Computed values

Compound, Symmetry, measured, Functional, Result
PbMg(CO3)2, #148, -, AFQMC on cohesion (with the RPA's size correction), cohesive energy by AFQMC 5.50 eV per atom; share of the cohesive energy that comes from correlation 37 %
RbAuO2, #15, -, r²SCANh, calculated band gap 3.04 eV
ZnBeGe2N4, #111, -, r²SCAN+rVV10, volume 10.2 Å³/atom
Gd2Rh2Pd2P3, #119, -, r2SCAN meta-GGA, formation energy -1.18 eV/atom
diarsenic trioxide, #42, -, r²SCAN+D4, net magnetic moment 0.00 μB/atom
K4LiIO6, #12, -, r2SCAN meta-GGA, calculated least direct gap 3.07 eV
La2CrO4, #87, -, r²SCAN+U, net magnetic moment 0.00 μB/atom
YNiMn2O6, #7, -, r²SCAN+U, density 5.69 g/cm³; states at Fermi level 0.06 per eV per atom
K2PtAs2, #62, -, r2SCAN meta-GGA, density 4.41 g/cm³; energy above competing phases 13 meV/atom; cohesive energy 3.24 eV/atom
Li4GdHg4, I4/mmm, -, r2SCAN meta-GGA, shear modulus 16 GPa; Young's modulus 41 GPa
Sc3PtGe2, #62, -, "the learned potential PET-MAD, at its own relaxed structure and not DFT's", "volume in a learned potential, at its own relaxed structure 19.80 Å³ per atom; formation energy in a learned potential, at its own relaxed structures -1.035 eV per atom; energy above rivals in a learned potential, at its own relaxed structures 42 meV per atom"
Rb3VO4, I-42m, -, r²SCAN+rVV10, net magnetic moment 0.00 μB/atom
epsilon-iron(III) oxide-hydroxide, #31, -, r2SCAN meta-GGA, largest altermagnetic splitting 0.58 eV; mean altermagnetic splitting 0.110 eV; lead of the best altermagnetic order over the best other 61.0 meV per magnetic atom
γ-cuprous iodide, -, volume = 29.08 Å³/atom (diffraction), vdW-DF-cx, volume 26.8 Å³/atom
CsHfO2F, #51, -, r²SCAN+rVV10, net magnetic moment 0.00 μB/atom
TlBa2SbTe4, #12, -, r²SCAN+rVV10, density 6.06 g/cm³; energy above competing phases 98 meV/atom; cohesive energy 3.53 eV/atom